Simulation summary

formula, space group, case, expt., theory, remark, result
ordered In0.5Ga0.5N, R3m, -, "In0.5Ga0.5N (alloy, wurtzite, P63mc): band gap = 1.75 eV (film, 295 K, optical absorption)", HSE06@PBE, -, calculated lowest direct band-gap energy E_dir 1.185 eV
BiNaO2, C2/c, under uniaxial strain of -1.5% in the [001] direction, -, DFT-PBE, -, distance from Bi to its farthest first-shell neighbor 2.374 Å; strain averaged over the two transverse directions 0.513 %
marcasite-type RuSb2, -, (001)-plane biaxial strain: -2.4%, -, vdW-DF-C09, -, lowest q = 0 optical phonon frequency ν_opt (minus sign if imaginary) 90.38 cm^-1
half-Heusler SnPdHf, -, -, volume = 20.83 Å³/atom (diffraction), DFT-r2SCAN, -, mean atomic volume 21.0 A^3/atom
Ti2CoO4, Fd-3m, -, -, MACE-MPA-0 (machine-learned potential), -, G_VRH 46.77 GPa; aggregate Young's modulus Y (VRH) 128.0 GPa; single-crystal elastic constant C11 224.6 GPa; single-crystal elastic constant C12 131.4 GPa; single-crystal elastic constant C44 46.91 GPa; isotropic Poisson ratio (VRH) 0.369
AlInPSb, Pmm2, -, -, DFT-PBE, -, mean atomic volume 28.3 A^3/atom
WN, P63mc, (10-10)-plane biaxial strain: +2.4%, "unstrained WN (phase not stated): density = 15940 kg/m³, or 15.94 g/cm³", DFT-PBEsol, -, c-axis length 6.570 Å; crystal density 13.87 g/cm³; ⟨dNN⟩ 2.035 Å; shortest N–neighbor distance in the first coordination shell 2.035 Å; distance from N to its farthest first-shell neighbor 2.088 Å; strain along the (10-10) plane normal -2.576 %
PdCoMn, I4mm, -, -, DFT-PBEsol, -, mean atomic volume 12.5 A^3/atom
chalcopyrite MgSiN2, -, -, MgSiN2 (Pna21): static permittivity = 9.5 (powder), DFT-PBE, -, εs 9.0
Ag3Sb, Pmmn, (010)-plane biaxial strain: +3%, "Ag3Sb (Pmmn): a = 4.85, b = 5.99, c = 5.24 Å (diffraction, on the paper's own axes); unstrained Ag3Sb (orthorhombic): density = 9.8 g/cm³", DFT-PBEsol, -, unit-cell parameter a 4.941 Å; cell parameter along the b axis 5.743 Å; c-axis length 5.409 Å; crystal density 9.636 g/cm³; ⟨dNN⟩ 2.865 Å; shortest Sb–neighbor distance in the first coordination shell 2.873 Å
Hf3S5Te, -, free-standing 2D crystal, -, HSE06@PBE, -, calculated lowest direct band-gap energy E_dir 0.956 eV
CdHgSeTe, R3m, at 2 GPa, -, CHGNet 0.3.0 (machine-learned potential), doubtful: it relaxed to a cell whose proportions differ from the given one's by over 8%; without LO-TO splitting, ω_max(Γ) 140 cm^-1